DFT results

| compound | symmetry | system | lab value | method | remark | result |
|---|---|---|---|---|---|---|
| molybdenum tetraboride (MoB4) | Immm, no. 71 | - | - | DFT (r2SCAN) | - | bulk elastic modulus 287 GPa |
| ZrW2TiC4 | C2/m, no. 12 | - | - | PET-OMAD-S (machine-learned potential) | - | bulk elastic modulus 284 GPa |
| Na3Ba3BiP2 | P-6 | - | - | DFT (LDA) | - | effective mass of electrons 0.22 m₀ |
| Ag3Au | - | (111) film, about 9 Å thick | - | revPBE | - | computed electronic band gap 0.00 eV |
| ordered Na2Se0.75S0.25 | Pm-3m, no. 221 | - | - | WC | - | harmonic mean of the directional hole effective masses 0.782 m₀ |
| Sc2GaAlO6 | Cm, no. 8 | neutral hydrogen interstitial defect, 30-atom cell, from the pure elements | - | DFT-PBEsol | - | defect formation enthalpy ΔH_f 1.40 eV |
| Al2O3 | P3121 | (0001) surface, 8.3 Å film | Al2O3 (phase not stated): mean surface energy 0.905 J/m² (face) | DFT (LDA) | doubtful: it includes the strain energy of another functional's geometry | surface energy per unit area 1.63 J/m² |
| CuAu7 | Fm-3m, no. 225 | neutral gold vacancy defect (next to 12 Au), 32-atom cell, Au-rich | - | DFT-PBE | - | defect formation enthalpy ΔH_f 0.25 eV |
| anti-rutile dititanium nitride (001) | - | 7.5 Å film | - | DFT-PBEsol | - | average DOS within approximately ±0.2 eV of the Fermi level 0.936 states/eV per atom |
| ordered Sn0.5Ge0.25Si0.25 | P3m1, no. 156 | neutral silicon-on-germanium antisite defect, 36-atom cell | - | DFT (LDA) | - | average DOS within approximately ±0.4 eV of the Fermi level 0.258 states/eV per atom |
| Mg2AsBr | R3m | - | - | DFT-PBEsol | - | a-axis length 4.378 Å; lattice parameter c 20.50 Å |
| Th2FeReB8 | Amm2 | - | - | PET-OMat-S (machine-learned potential) | - | isotropic aggregate V_S 4.058 km s⁻¹; Debye temperature Θ_D from the average sound velocity 602.6 K |
| ordered Ba0.25Sr0.75F2 | R-3m, no. 166 | sodium-on-strontium substitution (site 2 of 2), 1 in 9 | - | PBE+D3(BJ) | - | computed width of the largest electronic gap close to E_F 6.835 eV; computed HOMO-LUMO gap 0.000 eV |
| SrCu2O2 | I41/amd | N substituting for O, 25% N | - | PBE+D3 | doubtful: the moment doesn't fit the electron count, so bands are partly filled on this k-mesh | M_tot per cell 0.882 μ_B; max. atomic spin moment m_s 0.262 μ_B |
| Ca3As2O8 | R-3m, no. 166 | - | - | DFT-PBEsol | - | max. Γ phonon freq. (computed cell) 894.7 1/cm |
| GeBiSbTe4 | R3m, no. 160 | two-dimensional structure, 1 layer | - | optB88-vdW | doubtful | VBM depth below vacuum 5.35 eV |
| NaBiS2 | Fdd2 | (010) surface, 8.8 Å film | - | DFT-PBE | - | VBM depth below vacuum 5.02 eV |
| VNiP (110) | F-43m, no. 216 | 5.7 Å film | - | DFT-PBEsol | - | average DOS within approximately ±0.2 eV of the Fermi level 0.927 states/eV per atom; spin polarization near the Fermi level 45.39 %; max. atomic spin moment m_s 1.400 μ_B |
| zirconia (ZrO2) | Pnma, no. 62 | (010) surface plane, 4.0 Å film | bulk ZrO2 (P21/c): band gap 5.5 eV | DFT-PBEsol | - | computed electronic band gap 4.74 eV |
| rutile vanadium dioxide | - | - | formation enthalpy -713 kJ/mol, or -2.46 eV/atom (tetragonal) | DFT-PBE | doubtful: it includes the strain energy of another functional's geometry | ΔE_f -2.44 eV per atom |
| Ti2WMoSi4 | Pmm2, no. 25 | - | - | PW91 | doubtful: it includes the strain energy of another functional's geometry | ΔE_f -0.32 eV per atom |
| Hf2Zr2N3 | R3m, no. 160 | neutral hafnium vacancy defect (3-fold site), under -0.8% of biaxial strain in the (0001) plane (on the ordered crystal's own axes), 28-atom cell, from the pure elements | - | MACE-MPA-0 (machine-learned potential) | - | defect formation enthalpy ΔH_f 2.55 eV |
| In2GaAlN4 | Pm, no. 6 | neutral aluminum vacancy defect, 32-atom cell, from the pure elements | - | DFT-PBE | - | defect formation enthalpy ΔH_f 8.82 eV |
| titanium monosilicide (TiSi) | Cmmm, no. 65 | (100) surface plane, 9.1 Å film | - | DFT-PBE | - | surface energy per unit area 1.58 J/m² |